First-principles data

Within DSH, trigonal AgAlS$_2$ (P3m1) (shear strain of +1.12% between the [0001] and [11-20] directions) is found to have a calculated lowest direct bandgap of 3.072 eV. Experiment gives unstrained AgAlS2 (I-42d) a band gap of 3.13 eV (single crystal, room-temperature gap). orthorhombic Bi$_2$SO$_6$ (Ccce) was studied in HSE06, where its calculated lowest direct bandgap equals 3.743 eV.